Simulation summary

crystal  space group  theory  remark  net magnetic moment μ [Bohr magnetons per atom]  experiment
α-manganese molybdate  C2/m, #12  HSEsol  in its own antiferromagnetic order  0.00  -
xenotime ytterbium phosphate  -  rev-vdW-DF2  -  0.17  -
Gd5Si3  P63/mcm  HSE06  -  4.75  -
USi3 (uranium trisilicide)  Pm-3m, #221  PBE+D3  -  0.00  -
Rb2CuCl4 (rubidium tetrachlorocuprate)  Cmce, #64  RPBE  -  0.14  -
C15 TaCo2  -  PBE  -  0.23  -
Tl2CeP2S7  P2_1/c, #14  optB88-vdW  -  0.08  -
Na2Ti2As2O  I4/mmm, #139  PBE  in its own antiferromagnetic order  0.00  -
beta-iron disilicide  -  HSE06  -  0.00  -
alpha-lithium iridate  C2/m, #12  r2SCANh  -  0.00  -
tetragonal dimanganese antimonide  -  optB86b-vdW  -  0.46  saturation moment per atom = 0.553 μB (polycrystal, SQUID magnetometry)
dolerophanite (copper oxysulfate)  -  rev-vdW-DF2  in its own antiferromagnetic order  0.00  CuS0.5O2.5 (alloy, C2/m): saturation moment per atom = 0.0575 μB (along b, 1.5 K, neutron diffraction)
LaVI5O16  P21/c  r2SCAN0  -  0.04  -
BiMnO3 (bismuth manganite)  C2/c, #15  vdW-DF2  -  0.80  saturation moment per atom = 0.784 μB (monoclinic distorted perovskite, magnetization)
calcite-type vanadium borate  -  rev-vdW-DF2  -  0.40  net moment = 0.362 μB/atom (from static magnetisation)
CoBr2  P-3m1  MS2  in its own antiferromagnetic order  0.00  -